| Crystal | Space group | System | Functional | Result | measured |
|---|---|---|---|---|---|
| Cs3(N3)Te | Cm | - | DFT (r2SCAN) | formation energy from the elements -0.6 eV/atom | - |
| Cu2Mg3Ni2O8 | P-1 | - | DFT (r2SCAN) | energy by which FM order is favored over the best competing order -10 meV per magnetic atom | - |
| TlBa2SbO6 | Fm-3m | - | hybrid DFT (HSE06) | calculated bandgap energy 1.1 eV | - |
| Np-Rh-Sn compound NpRh2Sn | Fm-3m | - | DFT (r2SCAN) | average volume per atom 19 Å^3/atom | - |
| Sr5As3H | P6_3/mcm | - | r2SCAN+rVV10 | ρ 4.52 g/cm^3; energy above the lowest-energy combination of other phases -32 meV atom⁻¹; atomization energy per atom 3.64 eV/atom | - |
| ZrPtSi (zirconium platinum silicide) | Pnma | - | DFT (PBE) | average volume per atom 17 Å^3/atom | volume = 16.17 Å³/atom (295 K, diffraction) |
| Li2CaSiSe4 | I-4 | - | r2SCAN+rVV10 | ρ 3.22 g/cm^3; energy above the lowest-energy combination of other phases 100 meV atom⁻¹; atomization energy per atom 3.87 eV/atom | - |
| Cd3BeS4 (cadmium beryllium sulfide) | Pm | - | r2SCANh | formation energy from the elements -0.9 eV/atom | - |
| VTcB2 (vanadium technetium boride) | Amm2 | - | DFT (r2SCAN) | ρ 7.57 g/cm^3; energy above the lowest-energy combination of other phases -6 meV atom⁻¹; atomization energy per atom 6.51 eV/atom; D(E_F) 0.50 per eV per atom | - |
| MgOs2Si2 | I4/mmm | - | DFT (r2SCAN) | average volume per atom 16 Å^3/atom | - |
| SrGa2Se4 | Cccm | - | r2SCAN+D3 | magnetization M 0.0 Bohr magnetons per atom | - |
| ilmenite-type CuVO3 | R-3 | - | DFT (r2SCAN) | formation energy from the elements -1.9 eV/atom | - |
| CaRh6P4 (calcium rhodium phosphide) | P-6m2 | - | DFT (r2SCAN) | magnetization M 0.0 Bohr magnetons per atom | - |
| USb2O6 | C2/m | - | DFT (PBE) | magnetization M 0.0 Bohr magnetons per atom | - |
| FePdOCl3 | P2_1/m | transition: Néel | r2SCAN+U+rVV10 fit to orders, Monte Carlo | Néel point from a spin-model fit to magnetic orders 100 K | - |
| YI3 (yttrium iodide) | R-3 | - | hybrid DFT (HSE06) | calculated bandgap energy 3.7 eV | - |
| Si5TeO12 | C2 | - | hybrid DFT (HSE06) | calculated bandgap energy 5.7 eV | - |
| AgSbTe2 | Fd-3m | - | DFT (r2SCAN) | average volume per atom 28 Å^3/atom | AgSbTe2 (P4/mmm): volume = 27.91 Å³/atom (293 K, diffraction) |
| Lu4Ir7Ge4Si2 | I4/mmm | - | DFT (PBE) | formation energy from the elements -0.9 eV/atom | - |
| ScUO4 | R-3m | - | DFT (r2SCAN) | average volume per atom 12 Å^3/atom | - |
| Mn5VO8 (manganese vanadium oxide) | F-43m | - | DFT (r2SCAN) | ρ 4.90 g/cm^3; energy above the lowest-energy combination of other phases 84 meV atom⁻¹; atomization energy per atom 5.21 eV/atom; D(E_F) 0.67 per eV per atom | - |
| CsLiWO4 (cesium lithium tungsten oxide) | F-43m | - | r2SCAN+rVV10 | average volume per atom 21 Å^3/atom | - |
| EuNiGe | Pnma | - | DFT (r2SCAN) | largest site-resolved magnetic moment 6.73 μ_B; magnetic polarization J 1.29 T; absolute DOS spin polarization at E_F 46 %; energy by which FM order is favored over the best competing order 4 meV per magnetic atom | - |
| BaAu2O4 | I41/a | - | hybrid DFT (HSE06) | calculated direct gap E_g^dir 3.12 eV | - |